PBEsol, with the gap widened to HSE06's run on ScTeI in Pmmn, carriers: electrons finished: ε∞ (scissor-corrected to the HSE06 gap) = 7.4, static permittivity εs (HSE06-corrected band gap) = 17.3
r²SCAN run on LiSiAsO5 in P-1 finished: volume = 9.9 Å3/atom
r²SCAN+U run on Sr2WO5 in P212121 finished: formation enthalpy = -2.93 eV atom⁻¹
Boltzmann equation in r²SCAN+U, with V's mass set to 184 run on Fe2VF6 in P42/mnm, temperature: 300, grain: 50, mass of: V, mass: 184.0 finished: average frequency-normalised phonon broadening at room temperature from Boltzmann transport in r2SCAN+U with a modified mass for one element = 2.27 %, off-diagonal fraction of the phonon thermal conductivity at room temperature in an r2SCAN+U BTE calculation with the mass of one atomic species changed = 5.24 %, 4ph share of the total scattering rate of heat-carrying phonons at room temperature (r2SCAN+U phonon BTE, mass substitution on one element) = 9.5 %, phonon mean free path at 50% cumulative lattice thermal conductivity at room temperature (BTE, r2SCAN+U, one element's mass changed) = 38.3 nm
DD-RSH-CAM with spin-orbit coupling run on Rb3Ca2VMo2O12 in C2 finished: computed E_gap = 6.76 eV
r²SCAN run on SrRh2Bi2 in P4/nmm, (103) surface finished: work function Φ = 3.80 eV
r²SCAN run on SrCuAl3 in I4mm finished: formation enthalpy = -0.30 eV atom⁻¹
GGA-PBEsol run on RuBe2Al4 in Cmmm finished: volume = 13.5 Å3/atom
r²SCAN run on RhSbSe in P213 finished: formation enthalpy = -0.64 eV atom⁻¹
r²SCAN+rVV10 run on antimony(III) selenide in P21/m finished: incompressibility = 27 GPa [experiment: Sb2Se3 (Pnma): bulk modulus 32.7 GPa (powder, pressure-volume equation of state)]
Meep, on r²SCAN with the gap of HSE06 run on Ba2Fe4OS5 in Pmm2 finished: extinction ratio of the wire-grid polariser at a wavelength of 193 nm = 23.2 dB, WGP transmittance at 193 nm = 35 %
r²SCANh run on Y2Sc2Te2Se3S2 in P-1 finished: net spin moment = 0.00 μ_B/atom
r²SCAN+U run on NiSiTeO6 in P312 finished: computed minimum direct band gap = 3.83 eV
r²SCAN, with independent particles run on BaPdSi3 in I4mm finished: film extinction coefficient at 365 nm = 2.89, index of refraction of the film at 365 nm = 2.43
r²SCAN run on CuP2Se in C2/m, (001)-oriented surface finished: ionization potential (IP) = 4.86 eV
r²SCAN run on scandium orthoniobate in I41md finished: net spin moment = 0.00 μ_B/atom